Calculated properties

| formula | space group | system | observed | theory | remark | result |
|---|---|---|---|---|---|---|
| La3Zn8GaIn3 | P1 | far pair | - | GGA-PBEsol | doubtful: the reference from which the result counts may be unsound | E_int of the pair (< 0 for attraction) 0.007 eV |
| Zr3Pd5 | P4/mmm | - | - | HSE06 | - | electronic DOS in a window of about ±0.2 eV centered on the Fermi energy 0.390 states/eV per atom |
| BaIr2BAs | I4mm | - | - | r2SCAN+SOC | doubtful: it includes the strain energy of another functional's geometry | enthalpy of formation -0.66 eV/atom |
| Au4Ag | I4/mmm | Mg substituting for Ag, 1 in 5 | - | MACE-MPA-0 (machine-learned potential) | - | ΔE_sub -1.21 eV |
| CoPt | I41/amd | - | CoPt (P4/mmm): volume = 13.34 Å³/atom (diffraction) | EAM (force field) | - | volume 12.9 Å³/atom |
| Hf3N2Zr | C2/m, monoclinic | C(N) (next to 4 Hf and 2 Zr), 1 in every 12 substituted | - | r2SCAN+rVV10 | - | electronic DOS in a window of about ±0.4 eV centered on the Fermi energy 0.632 states/eV per atom |
| ThZn4 | I4/mmm, tetragonal | Mg(Zn) (4-fold site), 1 in every 20 substituted | - | GGA-PBEsol | - | electronic DOS in a window of about ±0.4 eV centered on the Fermi energy 0.580 states/eV per atom |
| RbBS2 | R-3c | - | - | PET-OMAD-S (machine-learned potential) | - | enthalpy of formation -0.88 eV/atom |
| wolframite-type FeO4V | - | (001) face, 7.1-Å-thick slab | - | r²SCAN | not the ground state | total magnetic moment per atom 0.83 Bohr magnetons per atom |
| Mo2Pd3 | - | thin film exposing the (001) face, film thickness ~10 Å, {100}-oriented with respect to the parent cubic axes, Ni in place of the outermost Pd | - | GGA-PBEsol | - | calculated bandgap energy 0.00 eV |
| RbSTl | C2/m, monoclinic | V(Tl) (q = 0), supercell of 36 atoms | - | r2SCAN+D3(BJ) | - | total spin magnetic moment of the cell 1 Bohr magnetons; max. atomic spin moment m_s 0.107 Bohr magnetons |
| epsilon1-Cu3Ge | Pmmn | (100) surface, 4.2 Å film | Cu3Ge (ε1, orthorhombic, Pmmn): work function = 4.47 eV (film, epitaxial on c-plane sapphire, average, calibrated against HOPG, KPFM) | r²SCAN | - | E_vac − E_F 4.77 eV |